{"compound": "CrNbP", "space_group": "P31m", "system": "Cl on the P site (Cl_{P}) (next to 6 Cr and 3 Nb), substituted fraction x = 1/9", "method": "v2-sregTM", "density of states within about 0.4 eV of the Fermi energy [states/eV per atom]": 0.741, "spin polarization around the Fermi energy [%]": 5.05, "total spin moment ms of the cell [Bohr magnetons]": 4.303, "highest spin moment of any atom [Bohr magnetons]": 1.142}
{"compound": "CdLiBO3", "space_group": "P-1", "system": "(110) surface, t_film = 4.4 Å", "method": "GGA-PBEsol", "surface energy [J/m^2]": 0.8}
{"compound": "Zn2AgZr", "space_group": "Fm-3m", "system": "Al on the Zn site (Al_{Zn}), substituted fraction x = 1/16", "method": "HSE", "substitution energy [eV]": 0.0}
{"compound": "Al3InN3P", "space_group": "Pm", "system": "neutral Al vacancy (V_{Al}) (site 1 of 3), 32 atoms per supercell, pure elements as reference", "method": "SevenNet-l3i5 (machine-learned potential)", "E_f [eV]": 4.5}
{"compound": "BiCdS2Cl", "space_group": "C2/m", "method": "r2SCAN+D3(BJ)", "volume [Å³/atom]": 24, "measured": "BiCdS2Cl (Pnma): volume = 23.76 Å³/atom (293 K, diffraction)"}
{"compound": "CdAgCuGeTe4", "space_group": "C2", "method": "r²SCAN", "Cu2CdGeTe4–Ag2CdGeTe4 mixing energy (I-42m endmembers as reference) [meV per atom]": -0.330}
{"compound": "Fe2Pd8Sb", "space_group": "C2/m", "system": "(100) surface, 13.3 Å film", "method": "HSE", "remark": "doubtful: it includes the strain energy of another functional's geometry", "surface energy [J/m^2]": 1.6}
{"compound": "PdPtTe3S", "space_group": "P3m1", "system": "two-dimensional structure, 2 monolayers", "method": "rev-vdW-DF2", "remark": "doubtful: the average over energy may be far from the value at the Fermi level itself, and can even change the other way", "density of states within about 0.2 eV of the Fermi energy [states/eV per atom]": 0.465}
{"compound": "ScGe2TaO8", "space_group": "I-4", "system": "Mo on the Ta site (Mo_{Ta}), substituted fraction x = 1/4", "method": "r2SCAN+rVV10", "remark": "doubtful: it includes the strain energy of another functional's geometry", "substitution energy [eV]": 4.4}
{"compound": "4H-PbI2", "system": "two-dimensional structure, 3 monolayers", "method": "r2SCAN+D3(BJ)", "valence band maximum below the vacuum level [eV]": 6.5}
{"compound": "SmNa3Br6", "space_group": "R-3", "system": "(11-20) surface, t_film = 3.7 Å", "method": "PBEsol+SOC", "valence band maximum below the vacuum level [eV]": 6.0}
{"compound": "Y3GeTe2", "space_group": "C2/m", "system": "Hf on the Y site (Hf_{Y}) (site 2 of 2), substituted fraction x = 1/18", "method": "optPBE-vdW", "remark": "doubtful: it includes the strain energy of another functional's geometry", "substitution energy [eV]": 1.9}